P2O5 (space group I213) was studied in GGA-PBE, where its volume per atom equals 18.0 Å3/atom. Experiment gives P2O5 (Pnma) a volume of 11.50 Å³/atom (233 K, diffraction). Within r2SCAN+rVV10, OsTl$_{2}$Cl$_{6}$ (space group I4/mmm, No. 139) is found to have a volume per atom of 25.3 Å3/atom. Ag2Te (space group P21/c) was studied in GGA-PBE, where its volume per atom equals 26.1 Å3/atom. Experimentally, it has a volume of 22.58 Å³/atom (295 K, diffraction). Within r2SCAN+rVV10, AuTlTe$_{3}$ (space group C2/c, No. 15) is found to have a volume per atom of 32.1 Å3/atom. Within GGA-PBE, Cs2SrSn4 (space group P63mc) is found to have a volume per atom of 40.8 Å3/atom. GaIn$_{2}$MnO$_{6}$ (space group P$\bar{6}$m2, No. 187) was studied in r²SCAN, where its volume per atom equals 11.5 Å3/atom. UThSb$_{4}$ (space group P4mm, No. 99) was studied in r2SCAN+rVV10, where its volume per atom equals 28.5 Å3/atom. TiLi$_{4}$S$_{4}$ (space group I4$_{1}$/amd, No. 141) (non-spin-polarized) was studied in r2SCAN+rVV10, where its volume per atom equals 18.6 Å3/atom. Within r2SCAN+U+rVV10, CoMoI5 (space group Ama2) is found to have a volume per atom of 39.4 Å3/atom. Within r2SCAN+rVV10, TlKCl$_{2}$ (space group R$\bar{3}$m, No. 166) is found to have a volume per atom of 31.3 Å3/atom. Within GGA-PBE, CuCo2O4 (space group Fd-3m) is found to have a volume per atom of 9.6 Å3/atom. Hf$_{2}$ZnSrO$_{6}$ (space group R3, No. 146) was studied in r²SCAN, where its volume per atom equals 12.7 Å3/atom. Pb$_{2}$Li$_{2}$O$_{5}$ (space group P2$_{1}$/m, No. 11) was studied in GGA-PBE, where its volume per atom equals 13.9 Å3/atom. Sr2IrNbO6 (space group C2/m) was studied in r²SCAN, where its volume per atom equals 12.6 Å3/atom. Ir$_{2}$BaSb$_{2}$ (space group P3$_{2}$21, No. 154) was studied in r²SCAN, where its volume per atom equals 25.9 Å3/atom. Within r²SCAN, MnLaSiN (space group P4/nmm, No. 129) is found to have a volume per atom of 16.2 Å3/atom.